Formula & Space group & System & Functional & Average volume per atom [Å³ per atom] & observed \\
\hline
hexagonal Al$_{5}$Mo & No. 182 & - & EAM (force field) & 17.0 & volume 15.43 Å³/atom (diffraction) \\
cubic Pb$_{3}$Na & No. 221 & - & AM05 & 29.3 & volume 28.93 Å³/atom (diffraction) \\
tetragonal NbTaHf$_{2}$C$_{4}$ & No. 139 & - & PET-OMAD-S (machine-learned potential) & 11.5 & - \\
Na2TaNbS6 & R3 & - & r2SCAN & 21.5 & - \\
sillimanite (Al2SiO5) & Pnma & +1% uniaxial strain along [001] & PET-MAD-S 1.6 (machine-learned potential) & 10.4 & unstrained Al2SiO5 (Pnma): volume 10.37 Å³/atom (diffraction) \\
WMo2Al & Ama2 & - & r2SCAN & 15.2 & - \\
CdZn4SSe4 & Imm2 & - & r2SCAN+D3(BJ) & 22.8 & - \\
trigonal Al$_{2}$NP & No. 156 & 10 GPa & PBE & 14.2 & - \\
tetragonal SnTiBa$_{2}$O$_{6}$ & No. 123 & biaxial ε$_{∥}$ = +0.5%, (001) plane & LDA & 13.1 & - \\
B20 MnSi & No. 198 & biaxial ε$_{∥}$ = +1%, (001) plane & PBEsol & 11.3 & unstrained MnSi (P213): volume 11.82 Å³/atom (diffraction) \\
rhombohedral NaHV$_{2}$O$_{6}$ & No. 146 & - & PBEsol & 10.8 & - \\
In & Pm-3m & at 1 GPa & PET-OMAD-S (machine-learned potential) & 26.8 & In (I4/mmm) at ambient pressure: volume 25.49 Å³/atom (diffraction) \\
trigonal ZnHgCd$_{2}$S$_{4}$ & No. 156 & biaxial ε$_{∥}$ = -0.8%, (0001) plane & PBE+D3(BJ) & 23.9 & - \\
monoclinic Co$_{4}$CdO$_{5}$ & No. 8 & - & PBEsol & 11.5 & - \\
cubic Ru$_{3}$Ta & No. 221 & - & r2SCAN & 14.6 & - \\
rhombohedral NiCo$_{3}$Ge$_{4}$ & No. 146 & biaxial ε$_{∥}$ = +0.8%, (0001) plane & LDA & 11.8 & - \\